Computed values

## TaCuO3 in Cmcm, neutral missing oxygen atom (2-fold site), 30-atom cell
PBE0 results
calculated widest gap near the Fermi level: 3.123 eV
calculated gap between filled and empty levels: 3.123 eV
measured: undoped TaCuO3 (R-3c): band gap 2.23 eV (powder, diffuse reflectance)

## PbGeC2 in P3m1, neutral Ge vacancy (site 2 of 2), 32-atom cell, from the pure elements
MACE-MPA-0 (machine-learned potential) results
formation energy: 3.33 eV

## HfSnS2Se2 in Pm
optB88-vdW results
formation energy: -0.97 eV per atom

## YAlO3 (yttrium orthoaluminate) in Imma
DFT (PBEsol) results
formation energy: -3.58 eV per atom
measured: YAlO3 (perovskite, Pnma): formation enthalpy -1813.4 kJ/mol (298 K)

## NASICON-type Ti4PbP6O24, neutral missing titanium atom (site 2 of 2), 35-atom cell
revPBE results
calculated widest gap near the Fermi level: 2.448 eV
calculated gap between filled and empty levels: 0.000 eV

## BC2N in P2221, phosphorus substitutional on nitrogen, under -0.8% of biaxial strain in the (010) plane, 1 in 8
MACE-MPA-0 (machine-learned potential) results
substitution energy: 4.55 eV

## ordered Hf0.5Zr0.5S2 in P2/m, nanosheet, 2 layers
DFT-LDA results
calculated band gap: 0.88 eV

## ordered Mg0.25Cd0.5Zn0.25S in P3m1, under +0.5% of biaxial strain in the (0001) plane
DFT (PBEsol) results
lattice constant a: 4.019 Å
lattice constant c: 13.11 Å